First-principles data

Pb2LaSbO6 (R3) by HSE06 hybrid DFT → computed direct band gap 4.07 eV, density 8.05 g/cm3, energy above the lowest-energy combination of other phases 78 meV per atom
K2LaBiTe4 (R-3m) by HSE06+D3 → computed direct band gap 1.78 eV, density 5.50 g/cm3
FeNiP4 (P21, monoclinic) by HSE06 hybrid DFT → computed direct band gap 1.03 eV
trilithium heptaphosphide (P212121, orthorhombic) by r²SCANh → computed direct band gap 2.75 eV, density 2.01 g/cm3, energy above the lowest-energy combination of other phases 4 meV per atom
TaVH2Se4 (P-6m2, hexagonal) by HSE06 hybrid DFT → computed direct band gap 2.35 eV
sodium metasilicate (Cmc21, orthorhombic) by HSE06 hybrid DFT → computed direct band gap 6.12 eV
Cs2TlFeCl6 (Fm-3m, cubic) by r²SCAN+rVV10 → computed direct band gap 0.83 eV
V2B4O11 (P1, triclinic) by r²SCAN+U → computed direct band gap 3.95 eV
PtICl (R-3m, rhombohedral) by HSE06 hybrid DFT → computed direct band gap 2.23 eV
KGa(CN2)2 (C2/m, monoclinic) by HSE06 hybrid DFT → computed direct band gap 3.97 eV
V2MoO8 (P1, triclinic) by HSE06 hybrid DFT → computed direct band gap 3.65 eV
Mg5TeO6(TeO3)2 (P3, trigonal) by HSE06 hybrid DFT → computed direct band gap 5.03 eV
Au3O2(CO3) (P-1, triclinic) by HSE06 hybrid DFT → computed direct band gap 1.67 eV
BaAg2PbS3 (P21/m) by HSE06 hybrid DFT → computed direct band gap 2.11 eV, density 6.20 g/cm3, energy above the lowest-energy combination of other phases 34 meV per atom
GaTeI (Pnnm, orthorhombic) by HSE06 hybrid DFT → computed direct band gap 2.37 eV
Ca3Fe2O5Cl2 (Fmm2) by r2SCAN meta-GGA → computed direct band gap 1.76 eV [experimental value: Ca3Fe2O5Cl2 (I4/mmm): optical gap 2.08 eV (from a direct-gap Tauc fit, at an unstated temperature, by optical absorption)]
Tl3LuO4 (P3m1, trigonal) by HSE06+D3 → computed direct band gap 1.82 eV, density 10.87 g/cm3
bismuth copper oxysulfide (P4/nmm, tetragonal) by HSE06 hybrid DFT → computed direct band gap 1.58 eV, density 8.31 g/cm3, energy above the lowest-energy combination of other phases -39 meV per atom [experimental value: optical gap 1.1 eV (powder, 298 K, approximate, optical absorption spectroscopy)]
Li3CrH2O2 (Cmmm) by PBE0 → computed direct band gap 5.19 eV, density 2.78 g/cm3
K3BaIrO5 (P1, triclinic) by r2SCAN meta-GGA → computed direct band gap 0.65 eV
iron mononitride (P63mc, hexagonal) by r2SCAN meta-GGA → computed direct band gap 0.98 eV
Tl3(SeO4)F (P-43m, cubic) by HSE06 hybrid DFT → computed direct band gap 4.21 eV, density 6.71 g/cm3, energy above the lowest-energy combination of other phases 20 meV per atom
PbSn2Br2F4 (Fmm2, orthorhombic) by vdW-DF-cx → computed direct band gap 2.82 eV
LuZrTaO6 (Cm, monoclinic) by HSE06 hybrid DFT → computed direct band gap 5.27 eV, density 8.59 g/cm3, energy above the lowest-energy combination of other phases 92 meV per atom
K5Cu7P4 (P-3m1, trigonal) by r2SCAN meta-GGA → computed direct band gap 1.44 eV
BaBi2O4 (C2/m, monoclinic) by r2SCAN meta-GGA → computed direct band gap 2.84 eV
YHfF7 (Cmcm, orthorhombic) by r2SCAN meta-GGA → computed direct band gap 7.16 eV
NbBe2H9 (P1) by PBE0 → computed direct band gap 5.03 eV, density 2.03 g/cm3
K3SbS2F4 (P-1, triclinic) by r2SCAN meta-GGA → computed direct band gap 2.70 eV
NaTaSe2 (P63/mmc, hexagonal) by HSE06 hybrid DFT → computed direct band gap 1.60 eV
BaSmCuSe3 (Cmcm) by DFT (PBE) (remark: 4f levels left out) → computed direct band gap 1.20 eV
Ba2Bi2Te2S3 (P-4m2, tetragonal) by HSE06 hybrid DFT → computed direct band gap 0.85 eV